DFT results

Compound; Symmetry; Case; Functional; Theoretical bandgap [eV]; measured
W3Ge5As; C2; on the lattice of Ta3Ge5As; HISS; 0.0; -
SrNbNO2; P4mm; -; DFT (r2SCAN); 2.0; SrNbNO2 (alloy, I4/mcm): band gap = 1.9 eV (optical absorption edge)
Be2Hg4TeSe5; Cm, no. 8; -; DFT-PBEsol; 0.2; -
Mo2PtCo; Pmm2, no. 25; -; DFT (r2SCAN); 0.0; -
Ca5Se4Te; I4/m, no. 87; biaxially strained by -3% in the (001) plane, cell otherwise fixed; WC; 1.6; -
VCoGa2; P4/mmm, no. 123; -; hybrid DFT (HSE06); 0.0; -
MgZn4Se5; R3m, no. 160; -; mBJ; 2.9; -
MgY3N; Pm-3m, no. 221; biaxially strained by +3% in the (001) plane, cell otherwise fixed; DFT-PBEsol; 0.0; -
Ge2SSe; R-3m, no. 166; -; TASK; 0.2; Ge2SSe (alloy, Pnma): band gap = 1.28 eV (optical absorption)
TaPd6Sb; P4/mmm; -; hybrid DFT (HSE06); 0.0; -
Mg2SeTe; R3m; -; hybrid DFT (HSE06); 2.6; -
Cu3Ni; Pmm2, no. 25; using the Cu3Al cell parameters; DFT (LDA); 0.0; unstrained Cu0.75Ni0.25 (alloy, Fm-3m): band gap = 0 eV (metallic, no gap)
CsLiCu2Br4; I222, no. 23; under uniaxial strain of -0.5% in the [100] direction; DFT (r2SCAN); 2.6; -
Au5SiSb; P4/mmm, no. 123; -; DFT (r2SCAN); 0.0; -
CdGeBr6; R-3; on the lattice of CdSiBr6; DD-r2SCANH; 2.0; -
GeSi6C7; R3m; -; TASK; 2.3; -